Calculated properties

- Cu2Al2Se3Te (#5), Ag_Cu defect, doped with 12.5% silver: GW (G0W0 from PBEsol) calculated widest gap near the Fermi level 1.726 eV, calculated gap between filled and empty levels 1.726 eV
- InGaAl2P4 (#25): HSE06 calculated widest gap near the Fermi level 2.215 eV, calculated gap between filled and empty levels 2.215 eV
- CdZnTe2 (P-4m2), neutral Cd-on-Te antisite (next to 4 Cd), 32-atom cell: HSE06 (remark: doubtful: a hybrid seldom loses a moment, so this one has probably kept a false state from its start) calculated widest gap near the Fermi level 0.884 eV, net spin moment of the cell 0.000 μB, largest spin moment on one atom 0.000 μB
- Ba2LaTaO6 (#12), Ag_Ta defect, substituted fraction x = 1/4: r²SCAN+D3(BJ) calculated widest gap near the Fermi level 2.208 eV, calculated gap between filled and empty levels 1.054 eV
- NaGdSe2 (R-3m), S substituting for Se, 7.14% S: PBE0-1/3 (remark: doubtful: the k-points may have missed a band edge, or a crossing of bands) calculated widest gap near the Fermi level 4.499 eV, calculated gap between filled and empty levels 4.499 eV
- Mg3HgSe4 (#31), Cd_Hg defect, substituted fraction x = 1/4: rSCAN calculated widest gap near the Fermi level 2.173 eV, calculated gap between filled and empty levels 2.173 eV
- NbMoS3Se, Br_Se defect in a sheet, substituted fraction x = 1/6: HSE06 calculated widest gap near the Fermi level 1.190 eV, calculated gap between filled and empty levels 0.000 eV
- LiBaBi (#194), Vac_Li^{0} defect, simulation box of 24 atoms: AM05 calculated widest gap near the Fermi level 0.475 eV, calculated gap between filled and empty levels 0.000 eV
- YTl2GaI6 (#146), Y_Tl^{0} defect (site 1 of 2), simulation box of 30 atoms: HSE06 calculated widest gap near the Fermi level 1.912 eV, calculated gap between filled and empty levels 1.183 eV, net spin moment of the cell 2 μB, largest spin moment on one atom 0.419 μB
- Rb3FeO3 (#12), Sn_Fe defect, substituted fraction x = 1/6: r²SCAN+rVV10 (remark: doubtful) calculated widest gap near the Fermi level 0.800 eV
- Tl2SnF2Cl4 (#12), In_Tl defect, substituted fraction x = 1/8: SG4 calculated widest gap near the Fermi level 2.453 eV, calculated gap between filled and empty levels 2.453 eV
- BaSnO3 (#74), Sr_Ba defect, substituted fraction x = 1/6: PBEsol calculated widest gap near the Fermi level 1.242 eV, calculated gap between filled and empty levels 1.242 eV [measured: undoped BaSnO3 (cubic perovskite, Pm-3m): band gap 2.97 eV (single crystal, 300 K, STEM-EELS)]
- chalcopyrite CuAlS2, Sb_Cu defect, substituted fraction x = 1/10: r2SCAN calculated widest gap near the Fermi level 1.165 eV, calculated gap between filled and empty levels 1.165 eV [measured: undoped CuAlS2 (chalcopyrite, I-42d): band gap 3.5 eV]
- In2B5N7 (#8): revPBE0 calculated widest gap near the Fermi level 2.435 eV, calculated gap between filled and empty levels 2.435 eV
- zincblende InN, Ni_In defect, doped with 6.25% nickel: HSE06 calculated widest gap near the Fermi level 0.644 eV, calculated gap between filled and empty levels 0.644 eV, net spin moment of the cell 3 μB, largest spin moment on one atom 1.914 μB [measured: undoped InN (zincblende, F-43m): band gap 0.61 eV (direct)]
- FeSO4 (#62), Vac_O^{0} defect (1-fold site), simulation box of 48 atoms: r2SCAN calculated widest gap near the Fermi level 0.771 eV, calculated gap between filled and empty levels 0.771 eV
- Hf2ZrS4Se2 (#156): DSH calculated widest gap near the Fermi level 1.476 eV, calculated gap between filled and empty levels 1.476 eV
- Bi2Sb2S3Te3, Pb_Bi defect in a sheet, substituted fraction x = 1/4: r2SCAN (remark: doubtful) calculated widest gap near the Fermi level 0.663 eV
- CaV2O5 (#59), Nb_V defect, doped with 12.5% niobium: B3LYP (remark: not the ground state; doubtful: the moment doesn't fit the electron count, so bands are partly filled on this k-mesh) calculated widest gap near the Fermi level 2.229 eV, calculated gap between filled and empty levels 0.000 eV, net spin moment of the cell 7.001 μB, largest spin moment on one atom 1.101 μB
- K2PbHgCl6 (#146), Sr_K defect (site 2 of 2), substituted fraction x = 1/6: HSE06 calculated widest gap near the Fermi level 1.278 eV, calculated gap between filled and empty levels 0.933 eV, net spin moment of the cell 1 μB, largest spin moment on one atom 0.456 μB
- Ca2SnGeSe4 (P2/m), neutral Se vacancy (next to 3 Ca, 1 Ge and 2 Sn), 32-atom cell: WC calculated widest gap near the Fermi level 0.895 eV, calculated gap between filled and empty levels 0.895 eV
- tetragonal H4NI, S_I defect, substituted fraction x = 1/8: HSE06+D3 (remark: doubtful) calculated widest gap near the Fermi level 2.310 eV
- ZnInPS (R3m): HSE06 calculated widest gap near the Fermi level 1.697 eV, calculated gap between filled and empty levels 1.697 eV
- Ca2SbAt (#166): HSE06 calculated widest gap near the Fermi level 1.738 eV, calculated gap between filled and empty levels 1.738 eV